Formula & Symmetry & Case & Functional & Remark & Result & lab value \\
\hline
O1-lithium titanium disulfide & - & - & r²SCAN & - & ΔHf -1.65 eV/atom & - \\
B2 RuAl & Pm-3m & +1.5% shear strain between [110] and [001] & GGA-PBEsol & - & mean nearest-neighbour distance 2.559 Å; d_min(Ru–first shell) 2.559 Å; longest Ru–neighbour distance in the first coordination sphere 2.595 Å & - \\
Sn2CuPd & P-3m1 & - & GGA-PBEsol & - & mean atomic volume 19.0 Å^3/atom & - \\
SnGeO4 & I-4m2 & - & GGA-PBEsol & - & elastic stiffness constant C33 229.2 GPa; elastic stiffness constant C44 56.54 GPa; VRH Poisson's ratio 0.330; polycrystalline longitudinal sound velocity 6.535 km/s; vt (polycrystal) 3.290 km/s; Debye characteristic temperature from elastic data 477.6 K & - \\
SnSiO4 & I41md & - & PET-OMAD-S (machine-learned potential) & - & G_VRH 97.82 GPa; aggregate Young's modulus Y (VRH) 254.3 GPa; highest phonon frequency at q = 0 for the cell used in the calculation 852.1 cm-1; VRH Poisson's ratio 0.300; polycrystalline longitudinal sound velocity 7.669 km/s; vt (polycrystal) 4.098 km/s & - \\
α-diplatinum silicide & - & - & r²SCAN & without LO-TO splitting & ω_max(Γ) 333 cm-1 & - \\
In3As2Sb & I-4m2 & - & GGA-PBEsol & - & elastic stiffness constant C44 30.74 GPa; VRH Poisson's ratio 0.298; Vickers hardness (empirical model) 3.579 GPa; polycrystalline longitudinal sound velocity 3.827 km/s; vt (polycrystal) 2.052 km/s; Debye characteristic temperature from elastic data 218.9 K & - \\
zinc-blende ZnSe & F-43m & +1% uniaxial strain along [111] & GGA-PBEsol & - & mean atomic volume 22.4 Å^3/atom & unstrained ZnSe (F-43m): volume = 22.76 Å³/atom (diffraction) \\
rock-salt potassium fluoride & - & - & GGA-PBEsol & - & VRH Poisson's ratio 0.271; polycrystalline longitudinal sound velocity 4.750 km/s; vt (polycrystal) 2.663 km/s; Debye characteristic temperature from elastic data 332.4 K & Poisson's ratio = 0.274 (298 K), longitudinal speed of sound = 4.64 km/s (298 K), transverse speed of sound = 2.571 km/s (rock salt, 295 K, Hill average of single-crystal constants, ultrasonic pulse), Debye temperature = 336 K (measured at about half the Debye temperature) \\
AuLaGe & P63mc & [0001] axis strained uniaxially by +1.6% & GGA-PBEsol & doubtful & average DOS within approximately ±0.2 eV of the Fermi level 0.227 states/eV per atom & - \\
D022 hafnium trialuminide & - & - & WC & - & average DOS within approximately ±0.2 eV of the Fermi level 0.319 states/eV per atom; Fermi-surface average of vF 6.417 10⁵ m/s & - \\
Al3Cu & Pm-3m & - & PET-OMAD-S (machine-learned potential) & - & G_VRH 33.77 GPa; aggregate Young's modulus Y (VRH) 89.42 GPa; highest phonon frequency at q = 0 for the cell used in the calculation 327.8 cm-1; alloy formation energy referenced to the Fm-3m phases of copper and aluminum -33.47 meV/atom; VRH Poisson's ratio 0.324; polycrystalline longitudinal sound velocity 5.638 km/s & - \\